According to GLLB-SC, cubic zinc telluride (F-43m) (uniaxial strain ∥ [111]: +3%) has a hole mass (harmonic mean over directions) of 0.215 m_e. Experimentally, unstrained ZnTe (F-43m) has a hole mass of 0.6 m_e (300 K).
At the r²SCAN level, rhombohedral sodium azide (R-3m) shows a hole mass (harmonic mean over directions) of 2.120 m_e.
According to GFN1-xTB (tight binding), SiC (P3m1) has a hole mass (harmonic mean over directions) of 0.922 m_e. In experiments on SiC (6H, P63mc), the hole mass is 1 m_e (single overall value).
At the GGA-PBE level, ScAlN2 (P4/mmm) (+3.6% uniaxial strain along [110], other dimensions held) shows a hole mass (harmonic mean over directions) of 0.303 m_e, an energy relative to the unstrained cell of 13.47 meV/atom and a uniaxial stress, positive in tension of 11.26 GPa.
At the r2SCAN+D3(BJ) level, trigonal GaHSiSr (P3m1) (+2% equibiaxial strain in (0001), other strain components zero) shows a hole mass (harmonic mean over directions) of 0.705 m_e, an energy relative to the unstrained cell of 7.791 meV/atom and a mean in-plane stress, positive in tension of 3.568 GPa.
According to RPBE, tetragonal Al2GaSb3 (I-4m2) has a hole mass (harmonic mean over directions) of 0.133 m_e.
According to GGA-PBEsol, zinc-blende ZnS (ε_biax = +1.5% in the (001) plane) has a hole mass (harmonic mean over directions) of 0.375 m_e and an energy relative to the unstrained cell of 1.923 meV/atom. As measured, unstrained ZnS (zincblende, F-43m) has a hole mass of 0.59 m_e (300 K).
According to DFT-LDA, Sr2PBr (R-3m) has a hole mass (harmonic mean over directions) of 0.644 m_e.
At the GGA-PBE level, orthorhombic AlAs3GaIn (Imm2) (remark: doubtful: the gap is so narrow that the bands may be inverted) shows a hole mass (harmonic mean over directions) of 0.058 m_e.
At the GGA-PBEsol level, tetragonal In2N4ScY (P4mm) (remark: doubtful) shows a hole mass (harmonic mean over directions) of 0.754 m_e.
According to r²SCAN, wurtzite ZnO (P63mc) (+2.4% biaxial strain in the (0001) plane) has a hole mass (harmonic mean over directions) of 0.544 m_e. When unstrained ZnO (wurtzite, P63mc) is measured, the hole mass is 0.59 m_e (single value).
At the TPSS level, rhombohedral CdPbSe2 (R-3m) shows a hole mass (harmonic mean over directions) of 0.430 m_e.
According to LAK, rhombohedral KTe2Y (R-3m) (constrained to the KLaTe2 lattice) has a hole mass (harmonic mean over directions) of 0.540 m_e.
At the PBE+D3 level, rock-salt sodium fluoride (Fm-3m) (uniaxial strain ∥ [110]: -1%) shows a hole mass (harmonic mean over directions) of 2.411 m_e, an energy relative to the unstrained cell of 0.268 meV/atom and a uniaxial stress, positive in tension of -0.676 GPa.
At the GFN1-xTB (tight binding) level, cubic boron nitride shows a hole mass (harmonic mean over directions) of 0.743 m_e.
At the DFT-LDA level, cubic HI3Na4 (Pm-3m) (remark: doubtful) shows a hole mass (harmonic mean over directions) of 1.826 m_e.
At the GGA-PBEsol level, cubic antiperovskite Ca3NSb (constrained to the Ca3NBi lattice) shows a hole mass (harmonic mean over directions) of 0.148 m_e.
According to PW91, tetragonal ordered Mg0.5Zn0.5O (P-4m2) (ε_biax = -0.8% in the (100) plane) has a hole mass (harmonic mean over directions) of 0.800 m_e, an energy relative to the unstrained cell of 1.060 meV/atom and a mean in-plane stress, positive in tension of -1.760 GPa.
At the GLLB-SC level, tetragonal CuKNa2O2 (I4mm) (under an applied pressure of 12 GPa) (remark: doubtful) shows a hole mass (harmonic mean over directions) of 2.487 m_e.
According to BLYP, tetragonal BPSe4 (I-4) (remark: doubtful) has a hole mass (harmonic mean over directions) of 0.487 m_e.
According to SCAN, zinc-blende ZnSe (F-43m) has a hole mass (harmonic mean over directions) of 0.271 m_e. Experimentally, it has a hole mass of 0.6 m_e (density-of-states).
According to DFT-LDA, chalcopyrite lithium gallium telluride has a hole mass (harmonic mean over directions) of 0.323 m_e.
At the GGA-PBE level, wurtzite cadmium(II) sulfide (under an applied pressure of 2 GPa) shows a hole mass (harmonic mean over directions) of 0.347 m_e. As measured, CdS (wurtzite, P63mc) at ambient pressure has a hole mass of 0.8 m_e.
According to GGA-PBEsol, zinc-blende GaP (F-43m) (at 2 GPa) has a hole mass (harmonic mean over directions) of 0.214 m_e, a shear modulus (Hill average) of 54.46 GPa, a Young's modulus (Hill average) of 137.0 GPa, an elastic constant C11 of 144.3 GPa and an elastic constant C12 of 69.18 GPa. In the lab, GaP (F-43m) at ambient pressure shows a shear modulus of 56 GPa (polycrystal, 298 K) and a C12 of 62 GPa. In the lab, GaP (cubic, F-43m) at ambient pressure shows a C11 of 140.5 GPa. In the lab, GaP (zincblende, F-43m) at ambient pressure shows a hole mass of 0.5 m_e (300 K) and a Young's modulus of 142.9 GPa (isotropic polycrystal average).